Computed values

Formula & Space group & System & Functional & Remark & Result & experiment \\
\hline
Ag₅Au₅Pt₂ & Pmmm & uniaxial [010] strain of +2% & MS-B86bl & - & density of states within about 0.4 eV of the Fermi energy 0.387 states/eV per atom & - \\
MoTe₄V & P3̄m1 & (0001) in-plane biaxial strain of +1% & PBEsol+SOC & - & density of states within about 0.4 eV of the Fermi energy 0.357 states/eV per atom; maximum local spin moment 0.928 μ_B; largest orbital moment magnitude on any atom 0.001 μ_B & - \\
C₂Cr₃N₄Nb₃ & P3m1 & - & WC & - & density of states within about 0.4 eV of the Fermi energy 0.574 states/eV per atom; spin polarization ratio near the Fermi energy 31.99 %; maximum local spin moment 2.489 μ_B & - \\
RuCuZn2 & Fm-3m & - & rMS-RPBEl & - & density of states within about 0.4 eV of the Fermi energy 0.463 states/eV per atom & - \\
AuC₄Nb₈Sn₃ & Imm2 & at a pressure of 1.5 GPa & hybrid DFT (HSE06) & - & density of states within about 0.4 eV of the Fermi energy 0.386 states/eV per atom & - \\
Ca₄O₆Ru & R3̄c & - & DFT (PBEsol) & - & density of states within about 0.4 eV of the Fermi energy 0.293 states/eV per atom; spin polarization ratio near the Fermi energy -75.24 %; maximum local spin moment 1.344 μ_B & - \\
L10 FePt & - & - & PBEsol+SOC & not the ground state & density of states within about 0.4 eV of the Fermi energy 1.195 states/eV per atom; maximum local spin moment 2.801 μ_B; largest orbital moment magnitude on any atom 0.072 μ_B & ordered moment 2.8 μB (for Fe, by neutron diffraction, on a bulk sample) \\
Sc6Ru4FeCo & P4/mmm & +3% uniaxial strain along [100] & AM05 & - & density of states within about 0.4 eV of the Fermi energy 0.915 states/eV per atom; spin polarization ratio near the Fermi energy -20.95 %; maximum local spin moment 1.739 μ_B & - \\